Simulation summary

Calculations on KMgBi in P4/nmm, tetragonal with DFT-PBE yield a theoretical min. direct gap of 0.40 eV. As measured, it has a band gap of 0.02 eV (single crystal, 5.2 K, scanning tunnelling spectroscopy).